DFT results

LAK predicts that AlB2-type TiB2 (space group P6/mmm) has a theoretical band gap E_g of 0.00 eV. As measured, it has a band gap of 0 eV (a metal, no gap).
HSE06@PBE predicts that WMoSeTe3 (space group P3m1) ((0001) plane strained biaxially by -2%) has a theoretical band gap E_g of 1.06 eV.
GLLB-SC gives HfTiO4 (space group I-4m2) (+3% axial strain along [001] at fixed cross-section) a theoretical band gap E_g of 4.49 eV. In the lab, HfTiO4 (orthorhombic, Pbcn) shows an optical gap of 3.42 eV (film, annealed, indirect allowed transition, XPS Hf:Ti 0.38:0.62, optical absorption).
PBEsol0 predicts that willemite-II Si3N4 (space group I-43d) (at 4 GPa) has a theoretical band gap E_g of 6.18 eV. When Si3N4 (amorphous) at ambient pressure is measured, the band gap is 5.0 eV (stoichiometric).
SCAN gives LaPbAlTiO6 (space group F-43m) a theoretical band gap E_g of 2.96 eV.
GGA-PBEsol gives a 2D sheet of GeBi2S2Te2 (remark: doubtful: the gap is so narrow that the bands may be crossed or inverted) a theoretical band gap E_g of 0.05 eV.
HSE06 hybrid DFT gives a 2D sheet of ReNbS2Te2 (+3.6% in-plane biaxial strain) a theoretical band gap E_g of 0.76 eV.
HSE06 hybrid DFT gives SnTiS4 (space group P3m1) (fixed SnGeS4 cell) a theoretical band gap E_g of 1.22 eV.
rSCAN gives Hf2TiNbN4 (space group Pmn21) (+1% biaxial strain in the (001) plane) a theoretical band gap E_g of 0.00 eV.
PBE+SOC predicts that BaIn2Al2 (space group Imm2) has a theoretical band gap E_g of 0.00 eV.
GGA-PBE gives Ho2O2Te (space group P-3m1) a theoretical band gap E_g of 0.00 eV.
rev-vdW-DF2 gives YGe2SbTe5 (space group P3m1) (+2.4% uniaxial strain along [0001], other dimensions held) a theoretical band gap E_g of 0.58 eV.
rev-vdW-DF2 predicts that TaW2MoS8 (space group Pmm2) (ε_[100] = -1%, uniaxial) has a theoretical band gap E_g of 0.00 eV.
DFT-LDA predicts that K3P (space group P6_3/mmc) (strained +5.4% in shear between [1-100] and [0001]) has a theoretical band gap E_g of 0.33 eV.
GGA-PBE gives AlCu (space group P4/mmm) (fixed CuNi cell) a theoretical band gap E_g of 0.00 eV. When unstrained AlCu (body-centered orthorhombic) is measured, the band gap is 0 eV (metallic, no gap).
MS2 predicts that wurtzite BN (pressurized to 2 GPa) has a theoretical band gap E_g of 5.68 eV. When BN (hexagonal, P63/mmc) at ambient pressure is measured, the band gap is 6.4 eV (approximate).
RPBE gives 4H-SiC (space group P6_3mc) a theoretical band gap E_g of 2.23 eV. Experimentally, SiC (P63mc) has a band gap of 3.29 eV (4H).
HSE06@PBE predicts that tetragonal LaOF (ε_[110] = -2.4%, uniaxial) has a theoretical band gap E_g of 6.85 eV.
HSE06@PBE gives HfZrO4 (space group Pc) ((010) in-plane biaxial strain of +2.25%, no out-of-plane cell relaxation) a theoretical band gap E_g of 5.77 eV.
r2SCAN meta-GGA gives LuNbO4 (space group P2_1) a theoretical band gap E_g of 3.07 eV.
PBE+SOC predicts that B1 TaC has a theoretical band gap E_g of 0.00 eV.
PBE+D3(BJ) gives 3R-MoSe2 ((0001) plane strained biaxially by -3%) a theoretical band gap E_g of 0.86 eV. Experiment gives MoSe2 (3-layer polytype, R3m) an optical gap of 1.4 eV (nanostructure, 2 layers, 4 K, photoluminescence).
r2SCAN meta-GGA predicts that Na3YBr6 (space group Fm-3m) has a theoretical band gap E_g of 3.83 eV.
SCAN gives AgIn (space group P4mm) (started as P4mm) a theoretical band gap E_g of 0.00 eV.